DFT results

- monoclinic BiYC₃N₆ (Cm): PET-OMAD-S (machine-learned potential) volume per atom 13 A^3/atom
- monoclinic C₂₆H₈F₄N₄S₂ (P2₁/c), 1 GPa: rVV10 (remark: doubtful: the cell isn't fully relaxed) volume per atom 11 A^3/atom; vs measured: C26H8F4N4S2 (P21/c) at ambient pressure: volume = 12.05 Å³/atom (298 K, diffraction)
- cubic CaTe (Pm3̄m): PBEsol volume per atom 29 A^3/atom; vs measured: CaTe (Fm-3m): volume = 31.93 Å³/atom (diffraction)
- monoclinic C₁₀H₂I₂O₂S₂ (P2₁/c): rVV10 volume per atom 16 A^3/atom; vs measured: volume = 16.37 Å³/atom (93 K, diffraction)
- monoclinic Zn₃Pt₂SrBa (Cm): PET-OMat-S (machine-learned potential) volume per atom 23 A^3/atom
- tetragonal Ga₄Zn₃PtSr₂ (P4̄m2): WC volume per atom 20 A^3/atom
- RuGe4 (P3121): HSE06 volume per atom 17 A^3/atom
- trigonal SnZnSeTe (P3m1): r²SCAN+rVV10 volume per atom 29 A^3/atom
- orthorhombic WV₂Si₆ (C222), -2% axial strain in the [001] direction: r2SCAN volume per atom 13 A^3/atom
- monoclinic Ag₂CeK₂S₄ (C2/m): PET-OMat-S+D3(BJ) (machine-learned potential) volume per atom 24 A^3/atom
- orthorhombic CuLaSrS₃ (Cmcm), -1.6% axial strain in the [010] direction: PBEsol volume per atom 23 A^3/atom
- TaTiCo6 (Pmm2): MACE-MPA-0 (machine-learned potential) volume per atom 12 A^3/atom
- rhombohedral GeSi₄C₂ (R3m), under biaxial strain of +1% in the (0001) plane: HSE06 volume per atom 15 A^3/atom
- tetragonal Au₂In₃P₅ (P4/mmm): PBEsol volume per atom 20 A^3/atom
- orthorhombic ordered HgS₀.₂₅Se₀.₇₅ (Pmm2): r2SCAN volume per atom 29 A^3/atom
- rhombohedral Sn₂Os₃Nb₂ (R3m): HSE06 volume per atom 18 A^3/atom
- tetragonal Ca₄PBiS (I4mm), 1 GPa: PBEsol volume per atom 28 A^3/atom
- rhombohedral Mg₂Pb₃Se₅ (R3̄m), under biaxial strain of -1% in the (112̄0) plane: MACE-MPA-0 (machine-learned potential) volume per atom 26 A^3/atom
- LiAlSiGeO6 (P2), -0.5% biaxial strain in the (010) plane: PET-OMat-S (machine-learned potential) volume per atom 14 A^3/atom
- orthorhombic W₁₃Ta₃ (Amm2), +1% axial strain in the [010] direction: PBEsol volume per atom 16 A^3/atom
- trigonal NbBaP₂O₈ (P3̄m1): PBEsol volume per atom 15 A^3/atom
- orthorhombic InAgS₂ (Pmn2₁): PBEsol volume per atom 24 A^3/atom; vs measured: InAgS2 (R-3m): volume = 19.76 Å³/atom (diffraction)
- tetragonal AlInCaSe₄ (I4̄), under biaxial strain of +1% in the (100) plane: r2SCAN volume per atom 30 A^3/atom
- trigonal TiBaAs₂O₈ (P3̄), under biaxial strain of +4.5% in the (0001) plane: r2SCAN volume per atom 15 A^3/atom